{"formula": "orthorhombic MgNb2Co3Sb3", "sg": "Imm2, orthorhombic", "case": "temperature: 300", "xc": "r2SCAN", "LTC in the direction of easiest heat flow at 300 K from the phonon Boltzmann equation at the r2SCAN level [W m-1 K-1]": 14.78, "mean κ_lat at 300 K with no phonon–isotope scattering (r2SCAN phonon BTE) [W m-1 K-1]": 13.40, "4ph scattering rate Γ_4ph normalised by the total rate for heat-carrying modes at 300 K (BTE with r2SCAN force constants) [%]": 2.8, "phonon mean free path at which the normalized cumulative κ_L reaches 0.5 (BTE with r2SCAN, T = 300 K) [nm]": 62.6, "lattice thermal conductivity κ_a at 300 K from r2SCAN BTE calculations [W m-1 K-1]": 13.59, "r2SCAN lattice thermal conductivity κ_L in the b direction at 300 K from the phonon Boltzmann equation [W m-1 K-1]": 11.43}
{"formula": "orthorhombic Ge9Si", "sg": "Imm2, orthorhombic", "case": "temperature: 300", "xc": "r2SCAN", "LTC in the direction of easiest heat flow at 300 K from the phonon Boltzmann equation at the r2SCAN level [W m-1 K-1]": 49.54, "mean κ_lat at 300 K with no phonon–isotope scattering (r2SCAN phonon BTE) [W m-1 K-1]": 46.89, "4ph scattering rate Γ_4ph normalised by the total rate for heat-carrying modes at 300 K (BTE with r2SCAN force constants) [%]": 7.3, "phonon mean free path at which the normalized cumulative κ_L reaches 0.5 (BTE with r2SCAN, T = 300 K) [nm]": 450.4, "lattice thermal conductivity κ_a at 300 K from r2SCAN BTE calculations [W m-1 K-1]": 49.54, "r2SCAN lattice thermal conductivity κ_L in the b direction at 300 K from the phonon Boltzmann equation [W m-1 K-1]": 34.38}
{"formula": "rhombohedral BiScSe3", "sg": "R3m, rhombohedral", "case": "temperature: 300", "xc": "r2SCAN+rVV10", "LTC in the direction of easiest heat flow at 300 K from the phonon Boltzmann equation at the r2SCAN level [W m-1 K-1]": 4.14, "mean κ_lat at 300 K with no phonon–isotope scattering (r2SCAN phonon BTE) [W m-1 K-1]": 3.19, "4ph scattering rate Γ_4ph normalised by the total rate for heat-carrying modes at 300 K (BTE with r2SCAN force constants) [%]": 5.6, "phonon mean free path at which the normalized cumulative κ_L reaches 0.5 (BTE with r2SCAN, T = 300 K) [nm]": 41.6, "lattice thermal conductivity κ_a at 300 K from r2SCAN BTE calculations [W m-1 K-1]": 4.14, "r2SCAN lattice thermal conductivity κ_L in the b direction at 300 K from the phonon Boltzmann equation [W m-1 K-1]": 4.14}
{"formula": "cubic Gd3PS3", "sg": "Pm-3m, cubic", "case": "temperature: 300", "xc": "r2SCAN", "remark": "without scattering by spins", "LTC in the direction of easiest heat flow at 300 K from the phonon Boltzmann equation at the r2SCAN level [W m-1 K-1]": 6.03, "mean κ_lat at 300 K with no phonon–isotope scattering (r2SCAN phonon BTE) [W m-1 K-1]": 6.08, "lattice thermal conductivity κ_a at 300 K from r2SCAN BTE calculations [W m-1 K-1]": 6.03, "r2SCAN lattice thermal conductivity κ_L in the b direction at 300 K from the phonon Boltzmann equation [W m-1 K-1]": 6.03, "c-axis lattice thermal conductivity at 300 K from the Boltzmann transport equation with r2SCAN [W m-1 K-1]": 6.03}
{"formula": "zinc blende CdS", "sg": "F-43m, cubic", "case": "temperature: 300", "xc": "r2SCAN+rVV10", "LTC in the direction of easiest heat flow at 300 K from the phonon Boltzmann equation at the r2SCAN level [W m-1 K-1]": 12.83, "mean κ_lat at 300 K with no phonon–isotope scattering (r2SCAN phonon BTE) [W m-1 K-1]": 13.52, "4-phonon to total scattering rate ratio τ_4ph⁻¹/τ_tot⁻¹ for heat-carrying modes at 300 K (r2SCAN with dispersion correction) [%]": 35, "phonon mean free path at which the normalized cumulative κ_L reaches 0.5 (BTE with r2SCAN, T = 300 K) [nm]": 127.8, "lattice thermal conductivity κ_a at 300 K from r2SCAN BTE calculations [W m-1 K-1]": 12.83, "r2SCAN lattice thermal conductivity κ_L in the b direction at 300 K from the phonon Boltzmann equation [W m-1 K-1]": 12.83, "expt.": "CdS (greenockite, P63mc): thermal conductivity = 14 W/(m K) (in the basal plane)"}
{"formula": "tetragonal CaHfNi2Sb2", "sg": "P-4m2, tetragonal", "case": "temperature: 300", "xc": "r2SCAN", "LTC in the direction of easiest heat flow at 300 K from the phonon Boltzmann equation at the r2SCAN level [W m-1 K-1]": 6.20, "mean κ_lat at 300 K with no phonon–isotope scattering (r2SCAN phonon BTE) [W m-1 K-1]": 5.94, "4ph scattering rate Γ_4ph normalised by the total rate for heat-carrying modes at 300 K (BTE with r2SCAN force constants) [%]": 4.7, "phonon mean free path at which the normalized cumulative κ_L reaches 0.5 (BTE with r2SCAN, T = 300 K) [nm]": 26.8, "lattice thermal conductivity κ_a at 300 K from r2SCAN BTE calculations [W m-1 K-1]": 6.20, "r2SCAN lattice thermal conductivity κ_L in the b direction at 300 K from the phonon Boltzmann equation [W m-1 K-1]": 6.20}
{"formula": "Mg2NbO2F3", "sg": "P2/m", "case": "temperature: 300", "xc": "r2SCAN", "LTC in the direction of easiest heat flow at 300 K from the phonon Boltzmann equation at the r2SCAN level [W m-1 K-1]": 23.27, "mean κ_lat at 300 K with no phonon–isotope scattering (r2SCAN phonon BTE) [W m-1 K-1]": 13.92, "4ph scattering rate Γ_4ph normalised by the total rate for heat-carrying modes at 300 K (BTE with r2SCAN force constants) [%]": 5.8, "phonon mean free path at which the normalized cumulative κ_L reaches 0.5 (BTE with r2SCAN, T = 300 K) [nm]": 21.0, "lattice thermal conductivity κ_a at 300 K from r2SCAN BTE calculations [W m-1 K-1]": 13.62, "r2SCAN lattice thermal conductivity κ_L in the b direction at 300 K from the phonon Boltzmann equation [W m-1 K-1]": 23.27}
{"formula": "rutile-type ZrO2", "sg": "P42/mnm, tetragonal", "case": "temperature: 300", "xc": "r2SCAN", "LTC in the direction of easiest heat flow at 300 K from the phonon Boltzmann equation at the r2SCAN level [W m-1 K-1]": 23.38, "mean κ_lat at 300 K with no phonon–isotope scattering (r2SCAN phonon BTE) [W m-1 K-1]": 18.84, "4ph scattering rate Γ_4ph normalised by the total rate for heat-carrying modes at 300 K (BTE with r2SCAN force constants) [%]": 6.1, "phonon mean free path at which the normalized cumulative κ_L reaches 0.5 (BTE with r2SCAN, T = 300 K) [nm]": 32.5, "lattice thermal conductivity κ_a at 300 K from r2SCAN BTE calculations [W m-1 K-1]": 16.15, "r2SCAN lattice thermal conductivity κ_L in the b direction at 300 K from the phonon Boltzmann equation [W m-1 K-1]": 16.15, "expt.": "ZrO2 (phase not stated): thermal conductivity = 1.98 W/(m K) (ceramic)"}
{"formula": "cubic Cs2LiBiO3", "sg": "P213, cubic", "case": "temperature: 300", "xc": "r2SCAN", "LTC in the direction of easiest heat flow at 300 K from the phonon Boltzmann equation at the r2SCAN level [W m-1 K-1]": 0.81, "mean κ_lat at 300 K with no phonon–isotope scattering (r2SCAN phonon BTE) [W m-1 K-1]": 0.81, "4ph scattering rate Γ_4ph normalised by the total rate for heat-carrying modes at 300 K (BTE with r2SCAN force constants) [%]": 13.0, "phonon mean free path at which the normalized cumulative κ_L reaches 0.5 (BTE with r2SCAN, T = 300 K) [nm]": 24.3, "lattice thermal conductivity κ_a at 300 K from r2SCAN BTE calculations [W m-1 K-1]": 0.81, "r2SCAN lattice thermal conductivity κ_L in the b direction at 300 K from the phonon Boltzmann equation [W m-1 K-1]": 0.81}
{"formula": "tetragonal RuBeGe", "sg": "I4mm, tetragonal", "case": "temperature: 300", "xc": "r2SCAN", "remark": "without scattering by electrons", "LTC in the direction of easiest heat flow at 300 K from the phonon Boltzmann equation at the r2SCAN level [W m-1 K-1]": 23.33, "mean κ_lat at 300 K with no phonon–isotope scattering (r2SCAN phonon BTE) [W m-1 K-1]": 26.18, "lattice thermal conductivity κ_a at 300 K from r2SCAN BTE calculations [W m-1 K-1]": 23.33, "r2SCAN lattice thermal conductivity κ_L in the b direction at 300 K from the phonon Boltzmann equation [W m-1 K-1]": 23.33, "c-axis lattice thermal conductivity at 300 K from the Boltzmann transport equation with r2SCAN [W m-1 K-1]": 20.91}
{"formula": "rhombohedral NaAg2Be4Al3O10", "sg": "R-3m, rhombohedral", "case": "temperature: 300", "xc": "r2SCAN", "LTC in the direction of easiest heat flow at 300 K from the phonon Boltzmann equation at the r2SCAN level [W m-1 K-1]": 52.47, "mean κ_lat at 300 K with no phonon–isotope scattering (r2SCAN phonon BTE) [W m-1 K-1]": 40.17, "4ph scattering rate Γ_4ph normalised by the total rate for heat-carrying modes at 300 K (BTE with r2SCAN force constants) [%]": 7.5, "phonon mean free path at which the normalized cumulative κ_L reaches 0.5 (BTE with r2SCAN, T = 300 K) [nm]": 27.5, "lattice thermal conductivity κ_a at 300 K from r2SCAN BTE calculations [W m-1 K-1]": 52.47, "r2SCAN lattice thermal conductivity κ_L in the b direction at 300 K from the phonon Boltzmann equation [W m-1 K-1]": 52.47}
{"formula": "rhombohedral Ca2Pt3O8", "sg": "R-3m, rhombohedral", "case": "temperature: 300", "xc": "r2SCAN", "LTC in the direction of easiest heat flow at 300 K from the phonon Boltzmann equation at the r2SCAN level [W m-1 K-1]": 31.94, "mean κ_lat at 300 K with no phonon–isotope scattering (r2SCAN phonon BTE) [W m-1 K-1]": 26.86, "4ph scattering rate Γ_4ph normalised by the total rate for heat-carrying modes at 300 K (BTE with r2SCAN force constants) [%]": 2.7, "phonon mean free path at which the normalized cumulative κ_L reaches 0.5 (BTE with r2SCAN, T = 300 K) [nm]": 115.1, "lattice thermal conductivity κ_a at 300 K from r2SCAN BTE calculations [W m-1 K-1]": 31.94, "r2SCAN lattice thermal conductivity κ_L in the b direction at 300 K from the phonon Boltzmann equation [W m-1 K-1]": 31.94}
{"formula": "hexagonal RaMnO3", "sg": "P63/mmc, hexagonal", "case": "temperature: 300", "xc": "r2SCAN", "remark": "without scattering by spins", "LTC in the direction of easiest heat flow at 300 K from the phonon Boltzmann equation at the r2SCAN level [W m-1 K-1]": 47.08, "mean κ_lat at 300 K with no phonon–isotope scattering (r2SCAN phonon BTE) [W m-1 K-1]": 18.05, "lattice thermal conductivity κ_a at 300 K from r2SCAN BTE calculations [W m-1 K-1]": 3.46, "r2SCAN lattice thermal conductivity κ_L in the b direction at 300 K from the phonon Boltzmann equation [W m-1 K-1]": 3.46, "c-axis lattice thermal conductivity at 300 K from the Boltzmann transport equation with r2SCAN [W m-1 K-1]": 47.08}
{"formula": "monoclinic NbO2", "sg": "P21/c, monoclinic", "case": "temperature: 300", "xc": "r2SCAN", "LTC in the direction of easiest heat flow at 300 K from the phonon Boltzmann equation at the r2SCAN level [W m-1 K-1]": 11.18, "mean κ_lat at 300 K with no phonon–isotope scattering (r2SCAN phonon BTE) [W m-1 K-1]": 9.19, "4ph scattering rate Γ_4ph normalised by the total rate for heat-carrying modes at 300 K (BTE with r2SCAN force constants) [%]": 3.4, "phonon mean free path at which the normalized cumulative κ_L reaches 0.5 (BTE with r2SCAN, T = 300 K) [nm]": 26.4, "lattice thermal conductivity κ_a at 300 K from r2SCAN BTE calculations [W m-1 K-1]": 11.17, "r2SCAN lattice thermal conductivity κ_L in the b direction at 300 K from the phonon Boltzmann equation [W m-1 K-1]": 7.94, "expt.": "NbO2 (I41/a): thermal conductivity = 3 W/(m K) (film, 68 nm, in the basal plane, 295 K, time-domain thermoreflectance)"}
{"formula": "monoclinic Cs6K4Pd3Pt2C10", "sg": "C2/m, monoclinic", "xc": "r2SCAN", "LTC in the direction of easiest heat flow at 300 K from the phonon Boltzmann equation at the r2SCAN level [W m-1 K-1]": 6.68}
{"formula": "tetragonal HgIn2Te4", "sg": "P-42m, tetragonal", "case": "temperature: 300", "xc": "r2SCAN+rVV10", "LTC in the direction of easiest heat flow at 300 K from the phonon Boltzmann equation at the r2SCAN level [W m-1 K-1]": 1.88, "mean κ_lat at 300 K with no phonon–isotope scattering (r2SCAN phonon BTE) [W m-1 K-1]": 1.74, "4ph scattering rate Γ_4ph normalised by the total rate for heat-carrying modes at 300 K (BTE with r2SCAN force constants) [%]": 22.5, "phonon mean free path at which the normalized cumulative κ_L reaches 0.5 (BTE with r2SCAN, T = 300 K) [nm]": 28.0, "lattice thermal conductivity κ_a at 300 K from r2SCAN BTE calculations [W m-1 K-1]": 1.88, "r2SCAN lattice thermal conductivity κ_L in the b direction at 300 K from the phonon Boltzmann equation [W m-1 K-1]": 1.88}
{"formula": "Cs3KRe2N6", "sg": "Cmc21", "case": "temperature: 300", "xc": "r2SCAN", "LTC in the direction of easiest heat flow at 300 K from the phonon Boltzmann equation at the r2SCAN level [W m-1 K-1]": 1.76, "mean κ_lat at 300 K with no phonon–isotope scattering (r2SCAN phonon BTE) [W m-1 K-1]": 1.00, "4ph scattering rate Γ_4ph normalised by the total rate for heat-carrying modes at 300 K (BTE with r2SCAN force constants) [%]": 19.1, "phonon mean free path at which the normalized cumulative κ_L reaches 0.5 (BTE with r2SCAN, T = 300 K) [nm]": 12.2, "lattice thermal conductivity κ_a at 300 K from r2SCAN BTE calculations [W m-1 K-1]": 1.76, "r2SCAN lattice thermal conductivity κ_L in the b direction at 300 K from the phonon Boltzmann equation [W m-1 K-1]": 0.60}
{"formula": "monoclinic CuSbTe2", "sg": "C2/m, monoclinic", "xc": "r2SCAN+rVV10", "LTC in the direction of easiest heat flow at 300 K from the phonon Boltzmann equation at the r2SCAN level [W m-1 K-1]": 1.74}
{"formula": "Tl2SiTe3", "sg": "Pnma", "case": "temperature: 300", "xc": "r2SCAN+rVV10", "LTC in the direction of easiest heat flow at 300 K from the phonon Boltzmann equation at the r2SCAN level [W m-1 K-1]": 0.87, "mean κ_lat at 300 K with no phonon–isotope scattering (r2SCAN phonon BTE) [W m-1 K-1]": 0.45, "4ph scattering rate Γ_4ph normalised by the total rate for heat-carrying modes at 300 K (BTE with r2SCAN force constants) [%]": 13.0, "phonon mean free path at which the normalized cumulative κ_L reaches 0.5 (BTE with r2SCAN, T = 300 K) [nm]": 2.6, "lattice thermal conductivity κ_a at 300 K from r2SCAN BTE calculations [W m-1 K-1]": 0.27, "r2SCAN lattice thermal conductivity κ_L in the b direction at 300 K from the phonon Boltzmann equation [W m-1 K-1]": 0.87}
{"formula": "orthorhombic AsO2", "sg": "Pnma, orthorhombic", "xc": "r2SCAN+rVV10", "LTC in the direction of easiest heat flow at 300 K from the phonon Boltzmann equation at the r2SCAN level [W m-1 K-1]": 4.12}
{"formula": "HgZnTe2", "sg": "Pna21", "xc": "r2SCAN", "LTC in the direction of easiest heat flow at 300 K from the phonon Boltzmann equation at the r2SCAN level [W m-1 K-1]": 1.04}
{"formula": "PmCu2BS4", "sg": "P3121", "case": "temperature: 300", "xc": "r2SCAN", "LTC in the direction of easiest heat flow at 300 K from the phonon Boltzmann equation at the r2SCAN level [W m-1 K-1]": 2.03, "mean κ_lat at 300 K with no phonon–isotope scattering (r2SCAN phonon BTE) [W m-1 K-1]": 2.04, "4ph scattering rate Γ_4ph normalised by the total rate for heat-carrying modes at 300 K (BTE with r2SCAN force constants) [%]": 6.6, "phonon mean free path at which the normalized cumulative κ_L reaches 0.5 (BTE with r2SCAN, T = 300 K) [nm]": 41.5, "lattice thermal conductivity κ_a at 300 K from r2SCAN BTE calculations [W m-1 K-1]": 2.03, "r2SCAN lattice thermal conductivity κ_L in the b direction at 300 K from the phonon Boltzmann equation [W m-1 K-1]": 2.03}
{"formula": "cubic NiGeS", "sg": "P213, cubic", "case": "temperature: 300", "xc": "r2SCAN+rVV10", "LTC in the direction of easiest heat flow at 300 K from the phonon Boltzmann equation at the r2SCAN level [W m-1 K-1]": 18.76, "mean κ_lat at 300 K with no phonon–isotope scattering (r2SCAN phonon BTE) [W m-1 K-1]": 20.20, "4ph scattering rate Γ_4ph normalised by the total rate for heat-carrying modes at 300 K (BTE with r2SCAN force constants) [%]": 3.0, "phonon mean free path at which the normalized cumulative κ_L reaches 0.5 (BTE with r2SCAN, T = 300 K) [nm]": 111.6, "lattice thermal conductivity κ_a at 300 K from r2SCAN BTE calculations [W m-1 K-1]": 18.76, "r2SCAN lattice thermal conductivity κ_L in the b direction at 300 K from the phonon Boltzmann equation [W m-1 K-1]": 18.76}
{"formula": "rhombohedral BaCaCd2Sn2P4", "sg": "R3m, rhombohedral", "case": "temperature: 300", "xc": "r2SCAN+rVV10", "LTC in the direction of easiest heat flow at 300 K from the phonon Boltzmann equation at the r2SCAN level [W m-1 K-1]": 3.23, "mean κ_lat at 300 K with no phonon–isotope scattering (r2SCAN phonon BTE) [W m-1 K-1]": 2.79, "4ph scattering rate Γ_4ph normalised by the total rate for heat-carrying modes at 300 K (BTE with r2SCAN force constants) [%]": 10.5, "phonon mean free path at which the normalized cumulative κ_L reaches 0.5 (BTE with r2SCAN, T = 300 K) [nm]": 21.2, "lattice thermal conductivity κ_a at 300 K from r2SCAN BTE calculations [W m-1 K-1]": 3.23, "r2SCAN lattice thermal conductivity κ_L in the b direction at 300 K from the phonon Boltzmann equation [W m-1 K-1]": 3.23}